DFT results

Task: estimate the DFT (r2SCAN) result for the copper palladium cobalt oxide CuPdCo₂O₄ (P2/m).
Answer: density 7.277 g/cm³, mean distance to the nearest neighbour 1.897 Å, lattice constant a 4.903 Å, lattice constant b 2.815 Å, lattice constant c 6.042 Å and β of the conventional cell 105.7 °

Task: estimate the DFT (r2SCAN) result for In6AsSb5 (Pmm2) (remark: doubtful: two programs disagree under PBEsol).
Answer: density 5.570 g/cm³

Task: estimate the DFT (r2SCAN) result for the magnesium copper hafnium oxide MgCuHfO₄ (Imma).
Answer: density 6.858 g/cm³, mean distance to the nearest neighbour 2.021 Å, lattice constant a 6.087 Å, lattice constant b 6.348 Å, lattice constant c 8.279 Å and mean distance from the Cu site to its 4 nearest neighbours 2.013 Å

Q: What does DFT (PBEsol) give for Nb2VPt (P42/mmc) (spins alternating (100) planes)?
A: The density is 11.30 g/cm³ and the mean distance to the nearest neighbour is 2.570 Å.

Task: estimate the DFT (PBEsol) result for Cu₂PbSeS₂ (Cc).
Answer: density 6.111 g/cm³, mean distance to the nearest neighbour 2.329 Å, lattice constant a 6.843 Å, lattice constant b 11.84 Å, lattice constant c 6.811 Å and β of the conventional cell 109.9 °

Task: estimate the hybrid DFT (HSE06) result for barium indium niobate (Fm-3m).
Answer: density 6.761 g/cm³, mean distance to the nearest neighbour 2.188 Å, lattice constant a 8.283 Å and mean distance from the In site to its 6 nearest neighbours 2.162 Å
Experimentally, Ba2InNbO6 (Fm-3m) has a = 8.282 Å (diffraction).

Task: estimate the DFT (r2SCAN) result for Ru3Ni2Si5 (R-3m).
Answer: density 7.751 g/cm³, mean distance to the nearest neighbour 2.480 Å, lattice constant a 4.073 Å, lattice constant c 25.10 Å and mean distance from the Ni site to its 8 nearest neighbours 2.494 Å

Q: What does DFT (r2SCAN) give for the titanium vanadium oxide TiVO₄ (I-4m2)?
A: The density is 4.062 g/cm³, the mean distance to the nearest neighbour is 1.917 Å, the lattice constant a is 3.753 Å, the lattice constant c is 9.448 Å and the mean distance from the V site to its 6 nearest neighbours is 1.920 Å.

Q: What does DFT (PBEsol) give for BaMn2PBi (I4mm) (remark: not the ground state)?
A: The density is 7.621 g/cm³, the mean distance to the nearest neighbour is 2.540 Å, the lattice constant a is 3.854 Å, the lattice constant c is 14.29 Å and the mean distance from the Bi site to its 4 nearest neighbours is 2.660 Å.

Q: What does DFT (r2SCAN) give for intermetallic FeAu (R-3m)?
A: The density is 13.86 g/cm³, the mean distance to the nearest neighbour is 2.761 Å, the lattice constant a is 2.793 Å, the lattice constant c is 13.45 Å and the shortest distance from Au to another atom is 2.761 Å.

Q: What does DFT (r2SCAN) give for intermetallic Ti₆AlPb (P-6m2)?
A: The density is 6.162 g/cm³, the mean distance to the nearest neighbour is 2.893 Å, the lattice constant a is 5.857 Å, the lattice constant c is 4.729 Å and the mean distance from the Pb site to its 12 nearest neighbours is 2.925 Å.

Q: What does DFT (r2SCAN) give for intermetallic Ti₃Zr₃VBi₂ (P-62m)?
A: The density is 7.835 g/cm³, the mean distance to the nearest neighbour is 2.776 Å, the lattice constant a is 7.460 Å, the lattice constant c is 3.896 Å and the mean distance from the Ti site to its 2 nearest neighbours is 2.564 Å.

Q: What does DFT (r2SCAN) give for the calcium scandium copper germanide Ca₂ScCu₄Ge₃ (P-4m2)?
A: The density is 5.513 g/cm³, the mean distance to the nearest neighbour is 2.588 Å, the lattice constant a is 4.072 Å, the lattice constant c is 10.85 Å and the mean distance from the Cu site to its first shell of neighbours is 2.524 Å.

Q: What does r2SCAN+D3(BJ) give for C₁₃H₁₀P₄O₅ (C2)?
A: The density is 1.621 g/cm³, the mean distance to the nearest neighbour is 1.242 Å, the lattice constant a is 20.42 Å, the lattice constant b is 5.527 Å, the lattice constant c is 6.930 Å and the β of the conventional cell is 104.2 °.

Q: What does DFT (PBEsol) give for L10 iron platinum (P4/mmm)?
A: The density is 15.54 g/cm³, the mean distance to the nearest neighbour is 2.658 Å, the lattice constant a is 2.685 Å, the lattice constant c is 3.718 Å and the mean distance from the Fe site to its 12 nearest neighbours is 2.667 Å.
In experiments on FePt (P4/mmm), a = 2.719, c = 3.722 Å (ordered FePt, small tetragonal cell). In experiments on FePt (tetraferroplatinum, P4/mmm), the density is 15.07 g/cm³.

Task: estimate the hybrid DFT (HSE06) result for the sodium indium gallium selenide Na₂InGaSe₄ (Amm2).
Answer: density 3.951 g/cm³, mean distance to the nearest neighbour 2.563 Å, lattice constant a 4.060 Å, lattice constant b 8.134 Å, lattice constant c 13.91 Å and mean distance from the Se site to its first shell of neighbours 2.652 Å

Task: estimate the DFT (PBEsol) result for the uranium iridium antimonide UIrSb (F-43m).
Answer: density 13.35 g/cm³, mean distance to the nearest neighbour 2.815 Å, lattice constant a 6.500 Å and mean distance from the Ir site to its 8 nearest neighbours 2.815 Å

Q: What does hybrid DFT (HSE06) give for Cd₄SeSPo₂ (Aem2)?
A: The density is 6.281 g/cm³, the mean distance to the nearest neighbour is 2.664 Å, the lattice constant a is 9.057 Å, the lattice constant b is 9.030 Å and the lattice constant c is 12.65 Å.

Task: estimate the rev-vdW-DF2 result for Zn₂In₂S₂Se₃ (P-3m1).
Answer: density 5.149 g/cm³, mean distance to the nearest neighbour 2.528 Å, lattice constant a 3.921 Å, lattice constant c 16.02 Å and mean distance from the In site to its 4 nearest neighbours 2.577 Å

Q: What does DFT (r2SCAN) give for intermetallic MnCo₂Zn (Fm-3m)?
A: The density is 8.375 g/cm³, the mean distance to the nearest neighbour is 2.485 Å, the lattice constant a is 5.738 Å and the mean distance from the Zn site to its 8 nearest neighbours is 2.485 Å.

Task: estimate the DFT (r2SCAN) result for intermetallic BaIrGa₂ (Cmmm).
Answer: density 8.359 g/cm³, lattice constant a 4.408 Å, lattice constant b 18.85 Å, lattice constant c 4.486 Å and shortest distance from Ir to another atom 2.528 Å

Task: estimate the DFT (r2SCAN) result for intermetallic Sc₂Cu (I4/mmm).
Answer: density 4.236 g/cm³, mean distance to the nearest neighbour 2.787 Å, lattice constant a 3.222 Å, lattice constant c 11.59 Å and mean distance from the Cu site to its 12 nearest neighbours 2.932 Å

Q: What does r2SCAN+rVV10 give for 2H-WSSe (P6₃mc)?
A: The density is 8.481 g/cm³, the mean distance to the nearest neighbour is 2.462 Å, the lattice constant a is 3.260 Å, the lattice constant c is 12.54 Å and the mean distance from the W site to its 6 nearest neighbours is 2.485 Å.

Task: estimate the DFT (r2SCAN) result for intermetallic Ti₃Cu₂Ga₃ (P-62m).
Answer: density 6.681 g/cm³, mean distance to the nearest neighbour 2.579 Å, lattice constant a 6.735 Å, lattice constant c 3.036 Å and mean distance from the Cu site to its 11 nearest neighbours 2.660 Å

Task: estimate the rev-vdW-DF2 result for selenium dioxide (I4₁/amd).
Answer: density 4.646 g/cm³, mean distance to the nearest neighbour 2.053 Å, lattice constant a 4.035 Å, lattice constant c 9.744 Å and shortest distance from Se to another atom 2.053 Å
Experiment gives SeO2 (selenolite, tetragonal, P42/mbc) a density of 4.161 g/cm³ (299 K, X-ray diffraction).

Task: estimate the DFT (r2SCAN) result for intermetallic VNb₂Mn₃ (I4/mmm).
Answer: density 8.311 g/cm³, mean distance to the nearest neighbour 2.575 Å, lattice constant a 4.227 Å, lattice constant c 17.96 Å and mean distance from the V site to its 8 nearest neighbours 2.575 Å

Task: estimate the DFT (r2SCAN) result for the hafnium molybdenum zirconium silicide HfMoZr₂Si₄ (Pmmm).
Answer: density 6.983 g/cm³, mean distance to the nearest neighbour 2.657 Å, lattice constant a 3.748 Å, lattice constant b 4.741 Å, lattice constant c 7.619 Å and mean distance from the Zr site to its 14 nearest neighbours 3.031 Å

Task: estimate the r2SCAN+D3(BJ) result for Sn₂VSSe₅ (P3m1).
Answer: density 5.525 g/cm³, mean distance to the nearest neighbour 2.615 Å, lattice constant a 3.719 Å, lattice constant c 17.95 Å and mean distance from the Sn site to its 6 nearest neighbours 2.684 Å

Task: estimate the r2SCAN+D3(BJ) result for SiCP2 (Pmn21).
Answer: density 2.914 g/cm³, mean distance to the nearest neighbour 1.888 Å, lattice constant a 3.221 Å, lattice constant b 5.495 Å and lattice constant c 6.569 Å

Task: estimate the DFT (r2SCAN) result for intermetallic Lu₃PdNi₂ (P4/mmm).
Answer: density 11.30 g/cm³, mean distance to the nearest neighbour 2.857 Å, lattice constant a 3.313 Å, lattice constant c 10.03 Å and mean distance from the Lu site to its first shell of neighbours 3.032 Å

Q: What does DFT (r2SCAN) give for the niobium tantalum germanide NbTaGe (I4/mmm)?
A: The density is 11.08 g/cm³, the mean distance to the nearest neighbour is 2.670 Å, the lattice constant a is 3.820 Å, the lattice constant c is 14.23 Å and the mean distance from the Nb site to its 5 nearest neighbours is 2.723 Å.

Task: estimate the DFT (PBEsol) result for intermetallic CrAu₄ (I4/m).
Answer: density 16.98 g/cm³, mean distance to the nearest neighbour 2.823 Å, lattice constant a 6.410 Å, lattice constant c 3.999 Å and mean distance from the Au site to its 12 nearest neighbours 2.856 Å